DFT results

When orthorhombic HfPbO4 [Cmmm] (on the lattice of HfSnO4) is calculated with LDA, the computed smallest direct gap is 1.782 eV.
We ran HSE on NaCl-type ScP (remark: without LO-TO splitting) and found that its top optical phonon is 304 cm⁻¹.
We ran HSE on Y2CoPtB [P4/mmm] (+3% biaxial strain in the (110) plane) and found that its lowest optical phonon at the zone centre (negative if imaginary) is -64.96 cm⁻¹.
When SnGeSiO6 [P312] (-4.5% biaxial strain in the (0001) plane, other dimensions held) is calculated with r²SCAN, the lowest optical phonon at the zone centre (negative if imaginary) is 222.6 cm⁻¹, the mean electronic relative permittivity is 3.581, the long-wavelength refractive index (mean over directions) is 1.892 and the birefringence (extraordinary less ordinary index) is -0.006.
We ran HSE03 on monoclinic SrMoF6 [C2/m] (+1.5% biaxial strain in the (100) plane) and found that its largest spin moment on one atom is 1.253 μB.
When rhombohedral CdZn3SeTe3 [R3m] is calculated with PET-OMAD-S (machine-learned potential), the bulk modulus is 49 GPa.
We ran MACE-MPA-0 (machine-learned potential) on rhombohedral Sr2PtCu3 [R-3m] (remark: without LO-TO splitting) and found that its top optical phonon is 150 cm⁻¹.
When monoclinic MoWS2Se2 [Cm] is calculated with BLYP, the computed band gap is 0.94 eV. Experimentally, MoWS2Se2 (alloy, P63/mmc) has an optical gap of 1.74 eV (nanostructure, UV-Vis absorbance).
When MgCd3Te4 [Pmm2] is calculated with r2SCAN+SOC, the computed smallest direct gap is 1.327 eV.
We ran HSE on orthorhombic GeSiC [Imm2] (remark: doubtful) and found that its computed band gap is 0.35 eV.
We ran GGA-PBEsol on CoPd5 [P-62m] and found that its volume is 14.1 Å³ per atom.
We ran LDA on In3P2As [P-3m1] (+1% uniaxial strain along [0001], other dimensions held) and found that its computed band gap is 0.00 eV.